Computed values

crystal  space group  system  method  remark  result  measured
calcium copper oxide (CaCu3O4)  Cmmm  -  r²SCAN+U+rVV10  -  K_0 116 GPa  -
Hf2GeO2  Imma  NM calculation  r²SCAN  -  atomic volume 15.9 Å^3/atom  -
MoMnSb2  Cm  -  r²SCAN+rVV10  -  D_calc 7.51 g/cm^3; energy relative to the most stable decomposition products 67 meV per atom; E_coh 3.82 eV/atom; DOS(E_F) 0.47 per eV per atom  -
strontium monoxide  I-43d  -  r²SCAN  -  atomic volume 20.8 Å^3/atom  SrO (Fm-3m): volume = 17.01 Å³/atom (diffraction)
cobalt nickel palladium silicide (CoNiPd4Si3)  Amm2  -  PBEsol  -  atomic volume 13.0 Å^3/atom  -
AgNbSiS4  P4122  -  r²SCAN+rVV10  the magnetic order is undecided  net spin moment 0.00 μB per atom  -
gray As  R-3m  -  r²SCAN+rVV10  -  E_form 0.00 eV/atom  As (γ yellow): formation enthalpy = 3.53 kcal/mol (298 K)
Cu2PtSi  P1  -  r²SCAN  -  net spin moment 0.00 μB per atom  -
alpha-quartz SiO2  P3121  -  r²SCAN+U  -  D_calc 2.63 g/cm^3  density = 2.65 g/cm³ (α-quartz (low quartz))
Hg2OS  P3  -  r²SCAN+rVV10  -  E_form -0.43 eV/atom  -
Zr5Pb3Si  P63/mcm  -  r²SCAN  -  net spin moment 0.00 μB per atom  -
mercury manganese sulfide (HgMnS2)  R3m  -  r²SCAN  -  atomic volume 23.7 Å^3/atom  -